crystal & symmetry & case & measured & theory & remark & result \\
\hline
HOF & P2$_{1}$2$_{1}$2$_{1}$, No. 19 & P = 1 GPa & - & HSE06+D3 & - & frequency of the lowest Γ-point optical mode (negative values denote imaginary frequencies) 76.23 cm-1 \\
Ca6Te2S3Se & C2 & - & - & PET-OMat-S (machine-learned potential) & - & frequency of the lowest Γ-point optical mode (negative values denote imaginary frequencies) 84.71 cm-1 \\
Sn4S3Se & Pmmm & - & - & LDA & - & volume 23.7 A^3/atom \\
HfTiMn4 & F-43m & - & - & r²SCAN & doubtful & ΔE$_{f}$ -0.07 eV/atom \\
intermetallic YPt$_{4}$In & F-43m, No. 216 & - & - & GGA-PBEsol & - & frequency of the lowest Γ-point optical mode (negative values denote imaginary frequencies) -43.91 cm-1 \\
stannite-type copper zinc tin sulfide & - & - & Cu2ZnSnS4 (I-4): highest zone-centre phonon 352 cm⁻¹ (single crystal, polarised Raman scattering) & r²SCAN & without LO-TO splitting & highest optical phonon frequency at Γ 349 cm-1 \\
ordered Cd$_{0.25}$Zn$_{0.75}$S$_{0.75}$Se$_{0.25}$ & R3m, No. 160 & - & - & Stillinger-Weber (force field) & - & bulk modulus B 79 GPa \\
InGa$_{5}$P$_{3}$Sb$_{3}$ & P3m1, No. 156 & - & - & r²SCAN & - & a-axis length 4.127 Å; cell length c 20.63 Å; theoretical density 5.030 g cm⁻³; average nearest-neighbor distance 2.492 Å; minimum distance from Sb to its nearest neighbors 2.580 Å; largest Sb–ligand distance in the first coordination shell 2.716 Å \\
palladium carbide PdC$_{2}$ & Pa-3, No. 205 & - & - & r²SCAN & - & theoretical density 7.030 g cm⁻³; average nearest-neighbor distance 1.610 Å; a-axis length 4.977 Å; mean radius of the first coordination shell around the carbon site 1.328 Å \\
SrLaPdIn & F-43m & - & - & vdW-DF & - & volume 30.1 A^3/atom \\
AlSb$_{3}$S$_{2}$Se$_{4}$ & Cm, No. 8 & - & - & HSE & - & volume 38.1 A^3/atom \\
intermetallic Y$_{2}$ZnAl & P4/mmm, No. 123 & - & - & GGA-PBEsol & - & bulk modulus B 68 GPa \\
ScGaAlN3 & P3m1 & +0.75% biaxial strain in the (0001) plane & - & r²SCAN & - & computed E$_{g}$^dir 2.517 eV \\
tantalum niobium ruthenium nitride TaNbRuN$_{3}$ & Amm2, No. 38 & - & - & PET-OMAD-S (machine-learned potential) & - & volume 10.4 A^3/atom \\
strontium bismuth scandium oxide SrBi$_{2}$Sc$_{2}$O$_{7}$ & R32, No. 155 & - & - & DD-r²SCANH & - & computed E$_{g}$^dir 6.116 eV \\
Rb2Ca2SbBi & P4mm & -3% uniaxial strain along [100] & - & r²SCAN+D4 & without LO-TO splitting & highest optical phonon frequency at Γ 204 cm-1 \\